TPSS predicts that WCuSrBaO$_{6}$ (No. 82) has a magnetization M of 0.10 Bohr magnetons per atom. PBEsol predicts that ZnMgSc$_{4}$S$_{8}$ (No. 216) has an average electron effective mass of 0.35 m_0. PBE gives N substituting for O (next to 1 Sb) in Cs2BiSbO4 (C2) (6.25% N) a total spin moment m$_{s}$ of the cell of 1 Bohr magnetons and a maximum local spin moment of 0.330 Bohr magnetons. PBE+D3(BJ) gives Sn$_{2}$TiSe$_{6}$ (No. 12) a mean layer spacing of 5.790 Å. PET-OMAD-S (machine-learned potential) gives a (11$\bar{2}$0) slab of PbSiGe$_{2}$ (No. 160) (thickness t = 10.4 Å) a surface energy σ of 0.69 J/m2. r²SCAN gives neutral Te$_{Nb}$ in Nb$_{3}$Te$_{4}$ (No. 176) (28-site supercell) an average outward relaxation of the first-neighbor shell around the defect of 0.167 Å and a maximum host-atom displacement Δr$_{max}$ of 0.379 Å. SevenNet-l3i5 (machine-learned potential) predicts that a (010) slab of brookite titanium dioxide (No. 61) (thickness t = 9.2 Å) has a surface energy σ of 0.78 J/m2. In the lab, TiO2 (brookite, Pbca) shows a mean surface energy of 1 J/m² (calorimetry). PBEsol gives a (11$\bar{2}$0) slab of AgMo$_{2}$KC$_{2}$ (No. 187) (thickness t = 9.3 Å) a calculated E$_{g}$ of 0.00 eV. HSE06 predicts that a (100) slab of SiO$_{2}$ (silica) (No. 33) (thickness t = 12.7 Å) has a calculated minimum direct band gap of 4.036 eV. When bulk SiO2 (P42/mnm) is measured, the optical gap is 8.75 eV (single crystal, 290 K, optical absorption threshold). SevenNet-0 (machine-learned potential) predicts that a (11$\bar{2}$0) slab of MoNbCN (No. 156) (thickness t = 7.3 Å) has a surface energy σ of 1.65 J/m2. SevenNet-l3i5 (machine-learned potential) predicts that CdBaPF (No. 129) has a formation enthalpy of -1.84 eV per atom. PBEsol gives a (100) slab of KH$_{2}$N (No. 138) (thickness t = 9.9 Å) a calculated E$_{g}$ of 2.06 eV. optB88-vdW predicts that Bi$_{3}$Se$_{4}$ (No. 166) (remark: doubtful) has a DOS within ~0.4 eV of E$_{F}$ of 0.368 states/eV per atom. SCAN predicts that the (010) surface of W3Ge2Si4 (C2/m) (9.1 Å film) has a calculated E$_{g}$ of 0.00 eV. r²SCAN gives Ta$_{6}$CN$_{2}$ (No. 149) an a of 5.331 Å and a cell length c of 4.923 Å. PBE+D3(BJ) gives a sheet of Bi5SbSeTe8 (Cm) (2 layers) a nearest-neighbor distance averaged over all atoms of 3.057 Å, a thickness excluding van der Waals radii of 17.62 Å and a mean layer spacing of 10.10 Å. r2SCAN+rVV10 predicts that full-Heusler SnCo$_{2}$Ti has a magnetization M of 0.50 Bohr magnetons per atom. When it is measured, the saturation moment per atom is 0.5 μB (low temperature compared to Tc, SQUID magnetometry). GLLB-SC predicts that ZnSiN$_{2}$ (zinc silicon nitride) (No. 166) has a calculated largest spacing between adjacent energy levels near the Fermi level of 3.966 eV and a calculated highest occupied to lowest unoccupied eigenvalue gap of 3.966 eV. r²SCAN gives neutral V$_{N}$ (next to 3 Ga and 1 In) in ordered In$_{0.2}$Ga$_{0.8}$N (No. 82) (30-atom simulation cell, with respect to the elemental phases) a defect formation energy of 3.50 eV. PBEsol gives NbTa$_{2}$Si$_{6}$ (No. 21) (remark: doubtful: it includes the strain energy of another functional's geometry) a formation enthalpy of -0.60 eV per atom. PBE predicts that a (11$\bar{2}$0) slab of AuInSb$_{2}$ (No. 160) (thickness t = 6.8 Å) has an electron affinity (EA) of 4.03 eV. PET-OMat-S (machine-learned potential) predicts that HfZrN2 (P4/mmm) has a mean atomic volume of 11.9 Å³/atom. PBE+D3(BJ) predicts that Janus SnSSe (P3m1) has a calculated minimum direct band gap of 1.234 eV. PBEsol predicts that NiB (Cmcm) has an a of 2.890 Å, a lattice constant b of 7.308 Å and a cell length c of 2.969 Å. Experiment gives it a = 2.925, b = 7.396, c = 2.966 Å (diffraction, on the paper's own axes). PBE+D3 predicts that a nanosheet of Ga$_{2}$Al$_{2}$Te$_{2}$SeS (remark: doubtful) has an E$_{vac}$ − E$_{VBM}$ of 5.58 eV. PBE0@PBE gives a sheet of In5GaTe3Se3 (Cm) (1 layer) (remark: doubtful) an E$_{vac}$ − E$_{VBM}$ of 6.35 eV. SevenNet-l3i5 (machine-learned potential) gives SnHfSr$_{2}$O$_{6}$ (No. 87) a formation enthalpy of -2.82 eV per atom. PBEsol gives a (11$\bar{2}$0) slab of AlTlSSe (No. 160) (thickness t = 3.7 Å) a surface energy σ of 0.15 J/m2. CHGNet 0.3.0 (machine-learned potential) gives the (311) surface of Sn (Fm-3m) (8.6 Å film) (remark: doubtful: the cells may differ in a second way, such as a distortion that only some of them made, so their differences needn't come from the stated change) a surface energy σ of 0.15 J/m2. In experiments on Sn (I41/amd), the mean surface energy is 0.673 J/m² (at melting point, in vacuum, zero creep). PBE gives a neutral W vacancy in hP12-WB2 (P63/mmc) (48-atom cell) a DOS within ~0.4 eV of E$_{F}$ of 0.274 states/eV per atom. PBE gives neutral V$_{Ga}$ (site 1 of 2) in Al$_{2}$GaInN$_{4}$ (No. 8) (32-atom simulation cell, with respect to the elemental phases) a defect formation energy of 6.63 eV. PBEsol gives Al$_{5}$GaSbAs$_{5}$ (No. 6) an average electron effective mass of 0.10 m_0.